HfSe2, 2D sheet, +2.4% in-plane uniaxial strain perpendicular to the shortest lattice vector by DFT-PBE -> calculated electronic band gap 0.4 eV
BaSrHfTiO6 (Cm), +2% uniaxial strain along [001] by DFT-PBEsol -> calculated electronic band gap 2.4 eV
rutile MnF2, (001)-plane biaxial strain: +3.6% by PW91 (remark: not the ground state) -> largest on-site spin moment 4.697 μ_B, ΔE vs. the undeformed cell 11.69 meV/atom, mean biaxial stress (tension positive) 3.777 GPa [experiment: unstrained MnF2 (P42/mnm): ordered moment = 5.12 μB (for Mn, neutron powder diffraction)]
Nb5Si3 (I4/mcm, tetragonal), (001)-plane biaxial strain: +3% by DFT-PBEsol -> electronic DOS in a window of about ±0.4 eV centered on the Fermi energy 0.462 states/eV per atom, ΔE vs. the undeformed cell 34.31 meV/atom, mean biaxial stress (tension positive) 11.12 GPa
cubic perovskite NiKF3, (001)-plane biaxial strain: -0.75% by DFT-PBEsol (remark: not the ground state) -> magnetic moment 0.4 Bohr magnetons per atom
ordered TlGaS0.75Se1.25 (P3m1, trigonal), (0001)-plane biaxial strain: +1% by PBE+D3(BJ) -> ΔE vs. the undeformed cell 1.055 meV/atom, mean biaxial stress (tension positive) 0.692 GPa
PtScMgSi (P63mc, hexagonal), -3% [1-100] uniaxial strain by DFT-r2SCAN -> electronic DOS in a window of about ±0.2 eV centered on the Fermi energy 0.288 states/eV per atom
Al2PtRh (P4/mmm, tetragonal), -2.25% (001) biaxial strain, out-of-plane dimension fixed by DFT-PBEsol -> electronic DOS in a window of about ±0.2 eV centered on the Fermi energy 0.436 states/eV per atom, average v_F 5.402 10⁵ m/s, ΔE vs. the undeformed cell 21.71 meV/atom, mean biaxial stress (tension positive) -11.75 GPa
AuCo (R-3m, rhombohedral), at the lattice parameters of AgAu by DFT-PBEsol -> magnetic moment 1.0 Bohr magnetons per atom
SbBP2 (P3m1, trigonal) by DFT-r2SCAN -> electronic DOS in a window of about ±0.2 eV centered on the Fermi energy 0.200 states/eV per atom, average v_F 3.714 10⁵ m/s
HPbOCl (Pnma, orthorhombic) by GLLB-SC -> electron band mass 0.93 m₀
TaP (I41md, tetragonal), -2.4% [100] uniaxial strain by PET-OMAD-S (machine-learned potential) -> ΔE vs. the undeformed cell 6.509 meV/atom, σ_uniaxial (tensile > 0) -5.712 GPa
Al2NiRu (P4mm, tetragonal), +1% [001] uniaxial strain by DFT-PBE -> calculated electronic band gap 0.0 eV
ZnBeO2 (Pmn21, orthorhombic), (001)-plane biaxial strain: -3% by optB88-vdW -> ΔE vs. the undeformed cell 12.18 meV/atom, mean biaxial stress (tension positive) -7.803 GPa
PtWS4 (C2/m, monoclinic) by PET-OMAD-S (machine-learned potential) (remark: doubtful: it includes the strain energy of another functional's geometry) -> enthalpy of formation -0.4 eV per atom
ordered SrBr1.5I0.5 (P-6m2, hexagonal) by DFT (LDA) (remark: without LO-TO splitting) -> ω_max(Γ) 189 cm-1